Simulation summary

SevenNet-l3i5 (machine-learned potential) predicts that Ni2Mn in I4/mmm, no. 139 (remark: not the ground state) has a volume of 10.6 Å³/atom. LDA gives alpha-Si3N4 in P31c, no. 159 ((0001)-plane biaxial strain: -2.25%, cell clamped out of plane) a mean electron effective mass of 0.66 m_e. Experimentally, Si3N4 (amorphous) has an electron mass of 0.5 m_e (film, approximate value). PBE predicts that gray tin (Sn) has a density of 5.376 g/cm³, a mean distance to the nearest neighbour of 2.877 Å, a lattice constant a of 6.644 Å and a mean distance from the Sn site to its 4 nearest neighbours of 2.877 Å. In experiments on Sn (Fd-3m), the density is 5.75 g/cm³ (gray tin) and a = 6.504 Å (cubic). LDA gives Hf2AuAl3 in R-3m (-1.2% biaxial strain in the (11-20) plane) a lattice constant a of 5.205 Å, a lattice constant c of 12.43 Å, a density of 10.74 g/cm³, a mean distance to the nearest neighbour of 2.712 Å, a shortest distance from Hf to its first shell of neighbours of 3.012 Å and a longest distance from Hf to its first shell of neighbours of 3.225 Å. PET-OMat-S (machine-learned potential) gives Hg5S2Se2Te in I-4m2 (Imm2 order with 57% unlike pairs) a volume of 30.4 Å³/atom. r²SCAN gives Cd2La in P6/mmm, no. 191 a volume of 26.8 Å³/atom. r²SCAN gives Ge2SiN4 in Cc (-3% uniaxial strain along [010], other dimensions held) a calculated band gap of 3.42 eV. vdW-DF-cx predicts that TaLi5O5 in C2/m, no. 12 (remark: doubtful) has a mean electron effective mass of 0.98 m_e. PBE predicts that NbLiSO in Pmm2, no. 25 (-2.4% strain along [100], no Poisson relaxation) has a density of states within about 0.2 eV of the Fermi level of 0.292 states/eV per atom, a mean Fermi velocity of 2.767 10⁵ m/s, an energy relative to the unstrained cell of 4.458 meV/atom and a uniaxial stress, positive in tension of -3.732 GPa. PBEsol predicts that In3N2As in Imm2, no. 44 ((001)-plane biaxial strain: -1%) has a volume of 18.8 Å³/atom. LAK predicts that ZrAl2SrO6 in P4/mmm, no. 123 has a hole mass (harmonic mean over directions) of 0.825 m_e. PBEsol gives Ca2NbSnO6 in I4/m a volume of 12.8 Å³/atom. r²SCAN gives ordered Si0.625Ge0.375 in P-43m, no. 215 a volume of 21.0 Å³/atom. PBEsol gives PdCo3 in C2/m, no. 12 ((001)-plane biaxial strain: +0.75%) a longest distance from Co to its first shell of neighbours of 2.737 Å. PBEsol predicts that SnCdCu2O4 in C2/m, no. 12 ((001)-plane biaxial strain: +1%) (remark: doubtful) has a shortest distance from Cu to its first shell of neighbours of 1.849 Å and a longest distance from Cu to its first shell of neighbours of 1.862 Å. MS2 gives Ga2Ge2O7 in Fd-3m, no. 227 (remark: doubtful: it includes the strain energy of another functional's geometry) a formation energy of -1.59 eV/atom. LDA predicts that rock-salt NaF in Fm-3m has a lattice constant a of 4.515 Å, a density of 3.031 g/cm³, a mean distance to the nearest neighbour of 2.257 Å and a shortest distance from Na to another atom of 2.257 Å. Measurements on NaF (Fm-3m) find a = 4.629 Å (rock salt) and a density of 2.8021 g/cm³ (villiaumite, X-ray). mBJ predicts that Si2GeO6 in C222, no. 21 has a mean electron effective mass of 0.63 m_e. PBE predicts that LuLaO2S in P3m1, no. 156 ((0001)-plane biaxial strain: -0.75%) has a calculated band gap of 2.62 eV. PBEsol gives AlGaInSb3 in P3m1, no. 156 (+2% uniaxial strain parallel to [1-100]) an energy relative to the unstrained cell of 2.149 meV/atom and a uniaxial stress, positive in tension of 1.281 GPa. PBEsol predicts that Co2Fe in P-6m2, no. 187 (pressurized to 8 GPa) (remark: doubtful: the cells may be in different spin or electronic states, so their differences needn't come from the stated change) has a change in volume of -5.347 %. PBE gives ordered In0.5Ga0.5P0.625As0.375 in Cm, no. 8 (+1.6% uniaxial strain parallel to [010]) a lattice constant a of 14.22 Å, a lattice constant b of 8.344 Å, a lattice constant c of 7.108 Å, a density of 4.671 g/cm³, a mean distance to the nearest neighbour of 2.475 Å and a shortest distance from As to its first shell of neighbours of 2.494 Å. PBE predicts that MgS in P3m1 (-1% biaxial strain in the (0001) plane) (remark: without LO-TO splitting) has a highest zone-center phonon frequency of 414 cm-1. In the lab, unstrained MgS (Fm-3m) shows a highest zone-centre phonon of 240 cm⁻¹ (infrared spectroscopy). PBEsol gives In5Sn in R32 (remark: doubtful: the k-mesh, or the interpolation on it, may be too coarse) a density of states within about 0.2 eV of the Fermi level of 0.494 states/eV per atom. PBE predicts that ordered Hf0.5Ti0.5N in Pmmn, no. 59 has a volume of 10.7 Å³/atom. LAK predicts that ordered CoGe0.625Si0.375 in R3, no. 146 has a volume of 11.8 Å³/atom. CHGNet 0.3.0 (machine-learned potential) predicts that Bi2YAlO6 in P4/mmm has a lowest optical phonon at the zone centre (negative if imaginary) of -315.9 cm⁻¹. PBEsol predicts that GaIn2Sb3 in Imm2, no. 44 has a bulk modulus of 45 GPa. PBEsol gives ScTaO4 in Cmc21 (remark: doubtful) a mean electron effective mass of 2.01 m_e. HSE06 predicts that a two-dimensional (2D) nanosheet of Ga2ZnSe4 has an ionization energy of 5.30 eV. r²SCAN gives Ga3ScO6 in Cm, no. 8 a volume of 10.6 Å³/atom. PET-OMat-S (machine-learned potential) gives ScIn5N6 in P31m, no. 157 (at the lattice parameters of In5AlN6) a bulk modulus of 152 GPa.